Crystal	Symmetry	System	Functional	Volume [Å³/atom]	measured
MnTe2Zn	Cm	-	DFT-LDA	28.0	-
Cd3Ga2O8Si	Cm	-	DFT (PBE)	12.3	-
PtS2	P-3m1	under biaxial strain of -1% in the (0001) plane	GFN1-xTB (tight binding)	16.1	unstrained PtS2 (P-3m1): volume 18.26 Å³/atom (diffraction)
AlIn3Sb4	Amm2	-	DFT (PBE)	34.8	-